| crystal | symmetry | system | measured | theory | remark | result |
|---|---|---|---|---|---|---|
| BeCr2S4 | Fd-3m | - | - | r²SCAN | - | net magnetic moment μ 0.00 μB/atom |
| TlCa2SbO6 | P2_1/c | - | - | HSE | - | calculated VBM–CBM gap 2.79 eV |
| BaLaCuTe3 | Pnma | - | - | HSE | - | calculated E_g (direct) 1.21 eV; calculated energy gap including spin-orbit interaction 1.03 eV; mass per unit volume 6.22 g/cm3; energy above the convex hull of competing phases 9 meV/atom |
| CaTa6O12 | Imm2 | - | - | r²SCAN | - | ratio of the second-largest to the largest principal plasma energy 0.93; total solar absorptance of a smooth, flat surface 76 %; daylight transmittance at a film thickness of 200 nm 5 %; Q_LSP (−ε′/ε″) at 555 nm 0.00; 555 nm reflectivity 22 %; difference in %R between polarizations (λ = 555 nm) 9 points |
| NiWSe2Cl2 | P3m1 | - | - | r2SCAN+rVV10 | - | formation enthalpy -0.86 eV atom⁻¹ |
| W2Se3S | P3m1 | - | - | r2SCAN+rVV10 | - | shear modulus G 40 GPa; Young's modulus E 96 GPa |
| LiAuGe2Cl6 | R-3 | - | - | r²SCAN | - | highest Γ-point phonon frequency without LO–TO splitting 391 cm⁻¹; Raman efficiency of the most intense line between 120 and 400 cm⁻¹ 230.9 10⁻⁹ per cm and steradian; integrated intensity of the strongest Raman peak between 120 and 400 cm⁻¹ relative to the whole spectrum 26 %; total Raman dS/dΩ (non-LO modes, 120–400 cm⁻¹) 741.6 10⁻⁹ per cm and steradian |
| FeVO4-I | - | - | volume 12.85 Å³/atom (diffraction) | r2SCAN+U | - | mean atomic volume 13.0 Å3/atom |
| LiAlTi2O6 | R3 | - | - | r²SCAN | - | formation enthalpy -3.17 eV atom⁻¹ |
| LaHS | P63/mmc | - | - | r²SCAN | - | net magnetic moment μ 0.00 μB/atom |
| Ti2NbWC4 | P2/m | - | - | r²SCAN | - | ρ(300 K) for 8 nm × 8 nm wire from r2SCAN 43.2 μΩ-cm |
| Li3(O2)2 | P-6m2 | - | - | r²SCAN | the magnetic order is undecided | maximum on-site magnetic moment 0.33 μB; μ_0M 0.19 T; energy of the lowest non-ferromagnetic order relative to the ferromagnetic state 0.0 meV per magnetic atom |
| Pr22ThOs7Tl4 | P6_3mc | - | - | r²SCAN | - | formation enthalpy -0.22 eV atom⁻¹ |
| orthorhombic RuTe2 | - | temperature: 300 | - | Boltzmann equation in r2SCAN | - | directionally averaged lattice thermal conductivity κ_L at 300 K from the r2SCAN phonon BTE 23.37 W/mK; 300 K lattice thermal conductivity (LTC) in the lowest-κ direction from r2SCAN Boltzmann transport calculations 21.11 W/mK; lattice thermal conductivity anisotropy ratio κ_max/κ_min at 300 K (BTE, r2SCAN) 1.25; ⟨Γ/ω⟩ (phonon BTE, r2SCAN, 300 K) 0.20 %; coherence fraction κ_C/(κ_P + κ_C) at 300 K from r2SCAN BTE calculations 0.17 % |
| SrTiPd2Bi2 | I-42d | - | - | r²SCAN | - | net magnetic moment μ 0.00 μB/atom |
| D022-TiGa3 | I4/mmm | (001) surface | - | r²SCAN | - | specific surface energy 1.55 J/m2 |